DFT results

compound & symmetry & method & result & measured \\
\hline
tetragonal CaIr$_{4}$Ga$_{4}$ & I4/mmm, No. 139 & DFT-r2SCAN & E$_{f}$ -0.57 eV atom⁻¹ & - \\
KAgCl2 & I41/amd & DFT-HSE06 & calculated smallest direct band-gap energy E$_{g}$,dir 4.74 eV & - \\
monoclinic Fe$_{3}$S$_{4}$ (iron(II,III) sulfide) & C2/m, No. 12 & DFT-r2SCAN & magnetic moment per atom 0.01 μB/atom & Fe3S4 (Fd-3m): saturation moment per atom = 0.5343 μB (powder, 5 K, magnetometry) \\
rhombohedral K$_{3}$Ca$_{2}$U$_{3}$S$_{8}$ & R$\bar{3}$m, No. 166 & DFT-r2SCAN & V/N 26.1 Å³ per atom & - \\